Compound, Space group, System, Functional, Remark, Calculated E_gap [eV], experimental value
4H-SnS2, -, -, r2SCAN+D3(BJ), -, 1.37, "band gap = 2.22 eV (4-layer polytype, optical absorption)"
monoclinic W3MoS4Se4, "Pm, monoclinic", +1.5% [010] uniaxial strain, GFN1-xTB (tight binding), -, 1.28, -
tetragonal GeSiO4, "I41md, tetragonal", "(001) biaxial strain, ε = +1%", HSE06@PBE, -, 4.87, -
tetragonal HfZrO4, "I41/a, tetragonal", -, HSE06@PBE, -, 6.26, -
orthorhombic HfO2, "Pca21, orthorhombic", -1% [100] uniaxial strain, HSE06@PBE, -, 6.29, unstrained HfO2 (amorphous): band gap = 5.7 eV (electron energy loss spectroscopy)
trigonal AuCuSn2, "P-31m, trigonal", -, DFT-LDA, -, 0.00, -
monoclinic ScInN2, "C2/m, monoclinic", under +1.5% shear between [001] and [010], DFT (r2SCAN), -, 1.88, -
hexagonal Ta3FeS6, "P6322, hexagonal", treated as non-magnetic, PW91, -, 0.00, "Ta3FeS6 (P6322): band gap = 0 eV (metallic, no gap)"
rock-salt ScSb, Fm-3m, "+2% uniaxial strain along [001], other dimensions held", DFT-LDA, -, 0.00, -
calcium-ferrite-type CaCo2O4, -, -, HSE03, -, 3.34, -
tetragonal HfTiO4, "P-4m2, tetragonal", lattice fixed to that of HfSnO4, B3LYP, -, 3.85, "HfTiO4 (orthorhombic, Pbcn): optical gap = 3.42 eV (film, annealed, indirect allowed transition, XPS Hf:Ti 0.38:0.62, optical absorption)"
monoclinic MgZn3O4, "Pm, monoclinic", under +1.5% shear between [001] and [100], DFT-LDA, -, 1.27, "Mg0.25Zn0.75O (alloy, wurtzite, P63mc): band gap = 3.8 eV (film, 300 K, optical absorption)"
wurtzite InSb, "P63mc, hexagonal", "(11-20) biaxial strain, ε = -0.5%", DFT (r2SCAN), -, 0.00, "unstrained InSb (sphalerite, F-43m): band gap = 0.17 eV (300 K, direct)"
SrCd2As2, P-3m1, -, LDA (VWN), doubtful: the gap is so narrow that the bands may be crossed or inverted, 0.08, -
Mo3Se5Te, -, 2D sheet, PBE0@PBE, -, 2.45, -
monoclinic ZnCd3S4, "Pm, monoclinic", "P1 chemical order, 42% hetero-pairs", PBEsol+D3(BJ), -, 1.11, -
monoclinic Sc3CoBC3, "Cm, monoclinic", -, DFT (r2SCAN), -, 0.00, -
trigonal Ga4TeSe3, "P-3m1, trigonal", under +6.75% shear between [11-20] and [0001], DFT-LDA, -, 0.43, -
Ti3Al, I4/mmm, -, DFT (PBEsol), -, 0.00, "Ti3Al (P63/mmc): band gap = 0 eV (metallic, no gap)"
trigonal Ba3Ga3Si2NbO14, "P321, trigonal", under +5.4% shear between [1-100] and [0001], rev-vdW-DF2, -, 3.51, -
monoclinic GeSi5N8, "Pm, monoclinic", "[100] axis strained by +1.6%, remaining dimensions unchanged", HSE06@PBE, -, 5.32, -
orthorhombic NbPtNi, "Imm2, orthorhombic", -, DFT-LDA, -, 0.00, -
rhombohedral Mg4Zn3O7, "R-3m, rhombohedral", +1.5% [1-100] uniaxial strain, DFT (PBEsol), -, 1.87, -
SiO2, P6222, -, vdW-DF2, -, 5.54, "SiO2 (quartz, P3121): band gap = 9.0 eV (approximate)"